First-principles data

Q: What does PBEsol give for LaYAl2O6 (lanthanum yttrium aluminum oxide) in #121 (+1.2% uniaxial strain along [110])?
A: The lattice constant a is 5.286 Å, the lattice constant c is 7.521 Å, the density is 5.970 g/cm³, the mean distance to the nearest neighbour is 1.995 Å, the shortest distance from Y to its first shell of neighbours is 2.327 Å and the longest distance from Y to its first shell of neighbours is 2.643 Å.

Task: estimate the PBEsol result for ordered Hf0.25Zr0.5Ti0.25O2 in #6.
Answer: lattice constant a 6.345 Å, lattice constant b 3.945 Å, lattice constant c 9.452 Å, density 3.767 g/cm³, mean distance to the nearest neighbour 1.932 Å and β of the conventional cell 90.08 °

Q: What does PBEsol give for intermetallic Co3Ni3PdZn in #99?
A: The lattice constant a is 2.537 Å, the lattice constant c is 14.01 Å, the density is 9.661 g/cm³, the mean distance to the nearest neighbour is 2.466 Å, the shortest distance from Co to its first shell of neighbours is 2.423 Å and the longest distance from Co to its first shell of neighbours is 2.609 Å.

Task: estimate the LDA result for CdZnV2O7 in C2 (+1.5% biaxial strain in the (001) plane).
Answer: lattice constant a 6.672 Å, lattice constant b 8.749 Å, lattice constant c 4.857 Å, density 4.710 g/cm³, mean distance to the nearest neighbour 1.774 Å and shortest distance from Zn to its first shell of neighbours 2.048 Å

Task: estimate the PBE result for ordered CdS0.125Se0.5Te0.375 in #156 (+1% biaxial strain in the (0001) plane).
Answer: lattice constant a 4.517 Å, lattice constant c 29.00 Å, density 5.281 g/cm³, mean distance to the nearest neighbour 2.714 Å, shortest distance from Cd to its first shell of neighbours 2.571 Å and longest distance from Cd to its first shell of neighbours 2.871 Å

Q: What does PBEsol give for CoNiGeSi in P21?
A: The lattice constant a is 4.512 Å, the lattice constant b is 4.533 Å, the lattice constant c is 4.524 Å, the density is 7.837 g/cm³, the mean distance to the nearest neighbour is 2.341 Å and the β of the conventional cell is 90.79 °.

Task: estimate the PBEsol result for V3B4 (vanadium boride) in #71.
Answer: lattice constant a 2.965 Å, lattice constant b 3.015 Å, lattice constant c 13.14 Å, density 5.541 g/cm³, mean distance to the nearest neighbour 1.949 Å and shortest distance from B to its first shell of neighbours 1.725 Å
Experimentally, it has a = 2.982, b = 3.06, c = 13.225 Å (295 K, diffraction, on the paper's own axes) and a density of 5.427 g/cm³ (X-ray density).

Q: What does PBE give for Ti2CS in #194 (at 8 GPa)?
A: The lattice constant a is 3.158 Å, the lattice constant c is 11.12 Å, the density is 4.832 g/cm³, the mean distance to the nearest neighbour is 2.220 Å, the shortest distance from S to its first shell of neighbours is 2.472 Å and the longest distance from S to its first shell of neighbours is 2.472 Å.
In the lab, Ti2CS (211 MAX phase, P63/mmc) at ambient pressure shows a = 3.216, c = 11.22 Å. In the lab, Ti2CS (P63/mmc) at ambient pressure shows a density of 4.62 g/cm³ (theoretical density from lattice parameters).

Q: What does PBEsol give for ordered Ta0.25Nb0.75As0.5P0.5 in #8 (+1% biaxial strain in the (001) plane)?
A: The lattice constant a is 12.05 Å, the lattice constant b is 3.398 Å, the lattice constant c is 6.734 Å, the density is 8.441 g/cm³, the mean distance to the nearest neighbour is 2.544 Å and the shortest distance from P to its first shell of neighbours is 2.510 Å.

Q: What does PBEsol give for ordered W0.5Mo0.5O3 in #4?
A: The lattice constant a is 3.900 Å, the lattice constant b is 7.602 Å, the lattice constant c is 7.427 Å, the density is 5.667 g/cm³ and the β of the conventional cell is 90.02 °.

Task: estimate the LDA result for ordered Hf0.5Ti0.5Si in #11 (+1% uniaxial strain along [010]).
Answer: lattice constant a 5.061 Å, lattice constant b 3.697 Å, lattice constant c 6.602 Å, density 7.599 g/cm³, mean distance to the nearest neighbour 2.509 Å and shortest distance from Hf to its first shell of neighbours 2.613 Å

Q: What does PBE give for Sc3Ga2AlN6 (scandium gallium aluminum nitride) in #156?
A: The lattice constant a is 3.359 Å, the lattice constant c is 15.98 Å, the density is 4.099 g/cm³, the mean distance to the nearest neighbour is 1.996 Å, the shortest distance from N to its first shell of neighbours is 1.913 Å and the longest distance from N to its first shell of neighbours is 2.152 Å.

Task: estimate the r2SCAN result for NaAgS (sodium silver sulfide) in #62 (at 8 GPa).
Answer: lattice constant a 6.709 Å, lattice constant b 3.936 Å, lattice constant c 7.713 Å, density 5.313 g/cm³ and mean distance to the nearest neighbour 2.581 Å

Q: What does PBEsol give for orthorhombic barium orthosilicate (-1.5% biaxial strain in the (010) plane)?
A: The lattice constant a is 7.345 Å, the lattice constant b is 5.829 Å, the lattice constant c is 10.04 Å, the density is 5.666 g/cm³, the mean distance to the nearest neighbour is 1.915 Å and the shortest distance from Ba to its first shell of neighbours is 2.550 Å.
In the lab, Ba2SiO4 (Pnma) shows a = 7.513, b = 5.772, c = 10.225 Å (diffraction, on the paper's own axes). In the lab, unstrained Ba2SiO4 (Pnma) shows a density of 5.4 g/cm³.

Q: What does PBE give for tungsten trioxide in #113?
A: The lattice constant a is 7.654 Å, the lattice constant c is 3.919 Å, the density is 6.708 g/cm³, the mean distance to the nearest neighbour is 1.810 Å and the shortest distance from W to another atom is 1.789 Å.
Measurements on WO3 (P21/c) find a density of 7.16 g/cm³ (crystalline, approximate).

Q: What does PBEsol give for half-Heusler TiPtGe in F-43m (+1% biaxial strain in the (111) plane)?
A: The lattice constant a is 5.944 Å, the density is 9.982 g/cm³, the mean distance to the nearest neighbour is 2.558 Å, the shortest distance from Pt to its first shell of neighbours is 2.557 Å, the longest distance from Pt to its first shell of neighbours is 2.580 Å and the strain normal to the (111) plane is -0.764 %.
When unstrained TiPtGe (F-43m) is measured, a = 5.935 Å (powder, diffraction).

Task: estimate the PBEsol result for intermetallic MgCd2 in #12 (+1% biaxial strain in the (001) plane).
Answer: lattice constant a 11.49 Å, lattice constant b 3.149 Å, lattice constant c 7.209 Å, density 6.633 g/cm³, mean distance to the nearest neighbour 3.028 Å and shortest distance from Cd to its first shell of neighbours 3.017 Å

Task: estimate the PBEsol result for ordered Mg0.25Zn0.75S in #156 (-1.5% biaxial strain in the (0001) plane).
Answer: lattice constant a 3.774 Å, lattice constant c 12.72 Å, density 3.690 g/cm³, mean distance to the nearest neighbour 2.322 Å, shortest distance from Mg to its first shell of neighbours 2.379 Å and longest distance from Mg to its first shell of neighbours 2.450 Å

Task: estimate the PBEsol result for intermetallic NbW2Mo in #99.
Answer: lattice constant a 3.172 Å, lattice constant c 6.359 Å, density 14.44 g/cm³ and mean distance to the nearest neighbour 2.740 Å

Q: What does rev-vdW-DF2 give for Ga2B2N3As in #25 (at 6 GPa)?
A: The lattice constant a is 3.061 Å, the lattice constant b is 6.015 Å, the lattice constant c is 5.372 Å, the density is 4.667 g/cm³, the mean distance to the nearest neighbour is 1.707 Å and the shortest distance from N to its first shell of neighbours is 1.475 Å.

Q: What does PBEsol give for a sheet of GeSe (+1.5% uniaxial strain along a shortest lattice vector)?
A: The lattice constant a is 4.001 Å, the lattice constant b is 4.010 Å, the mean distance to the nearest neighbour is 2.502 Å, the height between the outermost atoms is 2.651 Å, the shortest distance from Se to its first shell of neighbours is 2.502 Å and the longest distance from Se to its first shell of neighbours is 2.690 Å.

Task: estimate the PBEsol result for L12 AuCu3 in Pm-3m.
Answer: lattice constant a 3.715 Å, density 12.55 g/cm³, mean distance to the nearest neighbour 2.627 Å, shortest distance from Cu to its first shell of neighbours 2.627 Å and longest distance from Cu to its first shell of neighbours 2.627 Å
In the lab, it shows a = 3.749 Å (AuCu3 I type (L1_2)).

Task: estimate the LDA result for YScAlN3 (yttrium scandium aluminum nitride) in #44.
Answer: lattice constant a 3.120 Å, lattice constant b 4.595 Å, lattice constant c 9.376 Å, density 5.012 g/cm³ and mean distance to the nearest neighbour 2.138 Å

Q: What does PBE+U give for FeLi3B3O7 in #2?
A: The lattice constant a is 3.323 Å, the lattice constant b is 8.783 Å and the lattice constant c is 9.698 Å.